Simulation summary

1. LaAgGa2Al (I-4m2): r²SCAN+D3(BJ) near-Fermi-level density of states (DOS, window half-width ≈ 0.2 eV) 0.233 states/eV per atom
2. MgPd3Ni2 (P-3m1): HSEsol near-Fermi-level density of states (DOS, window half-width ≈ 0.2 eV) 0.332 states/eV per atom, spin polarisation in the vicinity of the Fermi level -56.31 %, largest local magnetic moment (spin contribution) 1.350 μB
3. Ta2MoIr (P4/mmm): BEEF-vdW near-Fermi-level density of states (DOS, window half-width ≈ 0.2 eV) 0.635 states/eV per atom, mean Fermi velocity ⟨vF⟩ 4.586 10⁵ m/s
4. Ga4N3As (P3m1): PBEsol near-Fermi-level density of states (DOS, window half-width ≈ 0.2 eV) 0.154 states/eV per atom
5. CoSn2 (Fm-3m), -0.5% biaxial strain in the (001) plane: r²SCAN+rVV10+SOC near-Fermi-level density of states (DOS, window half-width ≈ 0.2 eV) 0.531 states/eV per atom, mean Fermi velocity ⟨vF⟩ 5.978 10⁵ m/s, E_strained − E_unstrained 0.632 meV atom⁻¹, half-trace of the in-plane stress tensor (compression negative) -1.008 GPa
6. Hf2NbTiN4 (Pmm2): PBEsol near-Fermi-level density of states (DOS, window half-width ≈ 0.2 eV) 0.351 states/eV per atom, GH 165.3 GPa, E_Hill 416.8 GPa, isotropic Poisson ratio (VRH) 0.261, longitudinal wave velocity of the polycrystalline aggregate 6.900 km/s, aggregate shear-wave velocity VS 3.926 km/s
7. AuZn3 (Pm-3m): AM05+SOC near-Fermi-level density of states (DOS, window half-width ≈ 0.2 eV) 0.248 states/eV per atom, mean Fermi velocity ⟨vF⟩ 13.01 10⁵ m/s
8. L12 Ni3Co (Pm-3m): LDA near-Fermi-level density of states (DOS, window half-width ≈ 0.2 eV) 1.482 states/eV per atom, mean Fermi velocity ⟨vF⟩ 2.222 10⁵ m/s, spin polarisation in the vicinity of the Fermi level -78.19 %, largest local magnetic moment (spin contribution) 1.577 μB; vs measured: Ni3Co (alloy, Fm-3m): ordered moment = 1.9 μB (for Co, neutron diffuse scattering)
9. Hf2ZnN (R-3m): PBEsol near-Fermi-level density of states (DOS, window half-width ≈ 0.2 eV) 0.429 states/eV per atom, mean Fermi velocity ⟨vF⟩ 4.185 10⁵ m/s, GH 86.78 GPa, E_Hill 218.8 GPa, elastic modulus C11 299.5 GPa, elastic modulus C12 64.57 GPa
10. SrNiP (P-6m2): LAK near-Fermi-level density of states (DOS, window half-width ≈ 0.2 eV) 0.614 states/eV per atom, mean Fermi velocity ⟨vF⟩ 4.340 10⁵ m/s
11. Pt2NiZn (Cmmm): PBEsol near-Fermi-level density of states (DOS, window half-width ≈ 0.2 eV) 0.965 states/eV per atom, mean Fermi velocity ⟨vF⟩ 3.451 10⁵ m/s, GH 87.43 GPa, E_Hill 233.0 GPa, Drude ħω_p (rms average over x, y and z) 5.898 eV, direction-averaged resistivity scaling figure of merit (ρ0λ) 6.479 10⁻¹⁶ Ω m²
12. Ga3NAs2 (P3m1): HSE06 near-Fermi-level density of states (DOS, window half-width ≈ 0.2 eV) 0.066 states/eV per atom
13. Rh2CdHg3 (Cmmm): r2SCAN near-Fermi-level density of states (DOS, window half-width ≈ 0.2 eV) 0.347 states/eV per atom
14. BaPd2Al3 (P6/mmm), on the lattice of BaCu2Al3: SCAN near-Fermi-level density of states (DOS, window half-width ≈ 0.2 eV) 0.656 states/eV per atom
15. CSi9 (R3m): HSEsol near-Fermi-level density of states (DOS, window half-width ≈ 0.2 eV) 0.017 states/eV per atom
16. TaNb5N3 (Cm): LDA near-Fermi-level density of states (DOS, window half-width ≈ 0.2 eV) 0.395 states/eV per atom
17. Co3Al2Ge (Cmmm): rev-vdW-DF2 near-Fermi-level density of states (DOS, window half-width ≈ 0.2 eV) 0.460 states/eV per atom, spin polarisation in the vicinity of the Fermi level 44.68 %, largest local magnetic moment (spin contribution) 0.484 μB
18. Ta4W2Ru3 (P-3m1): HSE03 near-Fermi-level density of states (DOS, window half-width ≈ 0.2 eV) 0.728 states/eV per atom
19. Ti3MoIr2 (Cmmm), +1% biaxial strain in the (001) plane: r2SCAN near-Fermi-level density of states (DOS, window half-width ≈ 0.2 eV) 0.330 states/eV per atom, E_strained − E_unstrained 3.438 meV atom⁻¹, half-trace of the in-plane stress tensor (compression negative) 3.946 GPa
20. Cu5Si (Cmmm): PBEsol+D3(BJ) near-Fermi-level density of states (DOS, window half-width ≈ 0.2 eV) 0.308 states/eV per atom
21. Sc2TeSe (P-6m2), +4.5% uniaxial strain along [0001]: WC near-Fermi-level density of states (DOS, window half-width ≈ 0.2 eV) 0.843 states/eV per atom, mean Fermi velocity ⟨vF⟩ 2.795 10⁵ m/s
22. YPt6B2 (P6/mmm), on the lattice of CaPt6B2: optB86b-vdW near-Fermi-level density of states (DOS, window half-width ≈ 0.2 eV) 0.291 states/eV per atom
23. LaAlSi (P-6m2), on the lattice of LaAlGe: AM05+SOC near-Fermi-level density of states (DOS, window half-width ≈ 0.2 eV) 0.196 states/eV per atom
24. Sc3GaC (P63/mmc): LDA near-Fermi-level density of states (DOS, window half-width ≈ 0.2 eV) 0.300 states/eV per atom
25. Pb2TiS3Se3 (P3m1): optPBE-vdW near-Fermi-level density of states (DOS, window half-width ≈ 0.2 eV) 0.320 states/eV per atom
26. Eu2Pd3 (Immm): HSE06 near-Fermi-level density of states (DOS, window half-width ≈ 0.2 eV) 0.255 states/eV per atom, spin polarisation in the vicinity of the Fermi level -4.81 %, largest local magnetic moment (spin contribution) 6.967 μB
27. Sn3Si2 (I41/amd): r2SCAN near-Fermi-level density of states (DOS, window half-width ≈ 0.2 eV) 0.050 states/eV per atom
28. LaGa3Al2 (P-3m1): LDA+SOC near-Fermi-level density of states (DOS, window half-width ≈ 0.2 eV) 0.329 states/eV per atom
29. SrYAu2Ga2 (P-3m1): PBEsol+SOC near-Fermi-level density of states (DOS, window half-width ≈ 0.2 eV) 0.510 states/eV per atom
30. BaPt2As (I-42d), -3% uniaxial strain along [110], other dimensions held: LDA near-Fermi-level density of states (DOS, window half-width ≈ 0.2 eV) 0.271 states/eV per atom, uniaxial stress (tension positive) -3.166 GPa
31. La2Rh3Au (R-3m): PBEsol near-Fermi-level density of states (DOS, window half-width ≈ 0.2 eV) 0.652 states/eV per atom, GH 48.20 GPa, E_Hill 130.2 GPa, elastic modulus C11 217.6 GPa, elastic modulus C12 105.2 GPa, elastic modulus C13 107.9 GPa
32. HfTiPd4Al2 (P-6m2): BEEF-vdW near-Fermi-level density of states (DOS, window half-width ≈ 0.2 eV) 0.725 states/eV per atom